dicobalt boride in I4/mcm, -0.8% biaxial strain in the (001) plane | LDA | D(E) averaged from about 0.2 eV below to about 0.2 eV above E$_{F}$ 1.059 states/eV per atom | spin polarization near the Fermi level -50.48 % | max. atomic spin moment m$_{s}$ 0.884 μ_B; vs measured: unstrained Co2B (I4/mcm): ordered moment = 0.764 μB (for Co, saturation magnetization)
Y$_{2}$CSe in P6$_{3}$/mmc | PBEsol | D(E) averaged from about 0.2 eV below to about 0.2 eV above E$_{F}$ 0.068 states/eV per atom | arithmetic mean of the Voigt and Reuss shear moduli 71.98 GPa | Young's modulus (Voigt–Reuss–Hill average) 175.8 GPa | C$_{11}$ 193.4 GPa | C$_{12}$ 59.79 GPa | C$_{13}$ 56.50 GPa
AlOsMn in P4/nmm | LDA (VWN) | D(E) averaged from about 0.2 eV below to about 0.2 eV above E$_{F}$ 0.913 states/eV per atom
TiNb2TaC3 in R3m | OFR2 | D(E) averaged from about 0.2 eV below to about 0.2 eV above E$_{F}$ 0.532 states/eV per atom
La3Ge in Pm-3m, on the lattice of La3Sn | AM05 | D(E) averaged from about 0.2 eV below to about 0.2 eV above E$_{F}$ 1.312 states/eV per atom
Pd$_{2}$NiTi$_{3}$Ge$_{3}$ in Amm2, +1.5% uniaxial strain along [100] | r2SCAN | D(E) averaged from about 0.2 eV below to about 0.2 eV above E$_{F}$ 0.510 states/eV per atom | energy relative to the unstrained structure 1.525 meV per atom | uniaxial normal stress (compression negative) 2.168 GPa
Ag2In in Cmcm, +0.75% biaxial strain in the (001) plane | HISS | D(E) averaged from about 0.2 eV below to about 0.2 eV above E$_{F}$ 0.234 states/eV per atom | energy relative to the unstrained structure 0.841 meV per atom | average in-plane normal stress (+ tensile, − compressive) 0.965 GPa
NbAuAl2 in P4/mmm, +2% biaxial strain in the (100) plane, other dimensions held | PBEsol | D(E) averaged from about 0.2 eV below to about 0.2 eV above E$_{F}$ 0.352 states/eV per atom | average Fermi velocity 4.754 10⁵ m/s | energy relative to the unstrained structure 12.91 meV per atom | average in-plane normal stress (+ tensile, − compressive) 6.181 GPa
TiHfCSb in P$\bar{6}$m2 | r2SCAN+D3(BJ)-ATM+SOC | D(E) averaged from about 0.2 eV below to about 0.2 eV above E$_{F}$ 0.534 states/eV per atom
GaZn$_{2}$Ca$_{3}$ in P4/mmm | r2SCAN | D(E) averaged from about 0.2 eV below to about 0.2 eV above E$_{F}$ 0.485 states/eV per atom
scandium dioxide in P$\bar{1}$, +1% uniaxial strain along [001] | WC | D(E) averaged from about 0.2 eV below to about 0.2 eV above E$_{F}$ 0.319 states/eV per atom
ZnCuScMg in F$\bar{4}$3m | HISS | D(E) averaged from about 0.2 eV below to about 0.2 eV above E$_{F}$ 0.431 states/eV per atom | average Fermi velocity 6.867 10⁵ m/s | arithmetic mean of the Voigt and Reuss shear moduli 46.68 GPa | Young's modulus (Voigt–Reuss–Hill average) 115.9 GPa | C$_{11}$ 110.4 GPa | C$_{12}$ 56.86 GPa